First-principles data

spinel Ni2GeO4, NM calculation | PBEsol | E − E(FM start) 562.0 meV per Ni atom
B4SbAs3 [P-43m, #215] | PBE+D3 | formation energy per atom 0.14 eV/atom
In2GaAlS5O [Cm, #8], -3.6% [010] uniaxial strain | r2SCAN | atomic volume 18.9 Å³ per atom
ZnSnS2 [R3m, #160] | AM05 | CBM effective mass 0.43 m_e
ordered Hg0.5Zn0.5Te [R3m, #160], (0001) biaxial strain, ε = +2% | PET-OMAD-S (machine-learned potential) | atomic volume 32.0 Å³ per atom
RbLiNb2O6 [R32] | PBEsol | CBM effective mass 0.46 m_e
BaMg2Bi2 [P-3m1, #164] | PBE0 | theoretical bandgap energy 1.64 eV
KScSn2O6 [Amm2, #38] | MACE-MPA-0 (machine-learned potential) | lowest zone-center optical phonon frequency (negative if imaginary) 57.54 1/cm
Tl3SbS3 [R3m, #160], +2.25% [11-20] uniaxial strain | r2SCAN | lowest zone-center optical phonon frequency (negative if imaginary) 28.61 1/cm | average ε_∞ 8.158 | long-wavelength index of refraction (isotropic average) 2.856
InCo [Pm-3m, #221] | PBEsol | atomic volume 14.5 Å³ per atom
ordered ZrS1.5Se0.5, 2D slab | HSE06 | CBM depth below vacuum 5.01 eV
MnNiF4 [Cmmm] | r2SCAN (remark: doubtful: it includes the strain energy of another functional's geometry) | formation energy per atom -2.57 eV/atom
Sr2MnO4 [I4/mmm, #139] | rSCAN | largest local magnetic moment (spin contribution) 2.683 μ_B; vs experiment: ordered moment 2.42 μB (K2NiF4 type, for Mn, along c, neutron diffraction)
KInP2S7 [C2, #5] | optB88-vdW | atomic volume 24.7 Å³ per atom; vs experiment: volume 24.74 Å³/atom (diffraction)
CuAsCl4 [C2/m] | PBE+D3(BJ) (remark: doubtful) | directional harmonic mean hole mass ⟨1/m_h*⟩⁻¹ 2.162 m_e
ordered Ge0.25Si0.75C [P3m1, #156] | PET-OMat-S+D3(BJ) (machine-learned potential) | formation energy per atom -0.14 eV/atom
SnBrI, sheet, on the lattice of PbBrI | PBEsol (remark: doubtful) | directional harmonic mean hole mass ⟨1/m_h*⟩⁻¹ 1.923 m_e
In3As2Sb [Cm, #8] | PET-OMAD-S (machine-learned potential) | atomic volume 30.3 Å³ per atom
Zr4Al2CN [P-3m1, #164] | r2SCAN | N(E) within ~0.2 eV of E_F 0.360 states/eV per atom
InI [Fm-3m] | PET-OMAD-S (machine-learned potential) | atomic volume 39.0 Å³ per atom; vs experiment: InI (Cmcm): volume 37.35 Å³/atom (diffraction)
Sn2CGe [P-4m2, #115], at p = 3 GPa | r2SCAN | volume change -3.397 %
Mo4S4SeTe3 [Pm, #6], (001) biaxial strain, ε = -0.5% | PBE+D3(BJ) | directional harmonic mean hole mass ⟨1/m_h*⟩⁻¹ 2.565 m_e | total energy per atom referenced to zero strain 0.769 meV/atom | average in-plane stress (tensile positive) -1.066 GPa
PdNiGeSi [Pm, #6] | LDA | N(E) within ~0.2 eV of E_F 0.257 states/eV per atom
TaAsCl, 2D slab, +3.2% uniaxial strain along the shortest lattice vector | r2SCAN (remark: doubtful: the cells may differ in a second way, such as a distortion that only some of them made, so their differences needn't come from the stated change) | electron work function 5.42 eV
B2 CoAl [Pm-3m, #221], (001) biaxial strain, ε = -1% | PET-OMat-S (machine-learned potential) | lowest zone-center optical phonon frequency (negative if imaginary) 330.7 1/cm
BaMnSb2 [I4/mmm, #139], +0.75% [110] uniaxial strain | MACE-MPA-0 (machine-learned potential) | atomic volume 30.9 Å³ per atom; vs experiment: unstrained BaMnSb2 (I4/mmm): volume 31.22 Å³/atom (diffraction)
In8SeSTe6 [Cmm2, #35], at p = 3 GPa | r2SCAN | a 6.971 angstrom | unit-cell parameter b 11.54 angstrom | c-axis lattice parameter 11.47 angstrom | ρ 6.462 g cm⁻³ | avg. NN distance r_NN 2.868 angstrom | minimum distance from Te to its nearest neighbors 2.799 angstrom
Zr2Si [R-3m] | LDA | theoretical bandgap energy 0.00 eV; vs experiment: Zr2Si (tetragonal, I4/mcm): band gap 0 eV (metallic, no gap)
GaSe [C2/m] | r2SCAN+D3(BJ) | lowest zone-center optical phonon frequency (negative if imaginary) 97.12 1/cm
57R-SiC | MACE-MPA-0+D3(BJ) (machine-learned potential) | formation energy per atom -0.32 eV/atom; vs experiment: SiC (F-43m): formation enthalpy -73.1 kJ/mol, or -0.379 eV per atom (give or take 0.033, at 298 K)
B20 NiSi [P2_13, #198] | PBE | N(E) within ~0.2 eV of E_F 0.342 states/eV per atom | modulus of rigidity (Hill average) 46.50 GPa | modulus of elasticity (Hill average) 128.4 GPa | energy per atom referenced to the Pnma structure 97.27 meV/atom | VRH Poisson's ratio 0.381 | polycrystalline P-wave velocity 6.217 km/s; vs experiment: NiSi (Pnma): Young's modulus 132 GPa (average in polycrystalline thin film)
W3Ge2Si4 [Cm, #8], (001) biaxial strain, ε = +1.5% | PBEsol | theoretical bandgap energy 0.00 eV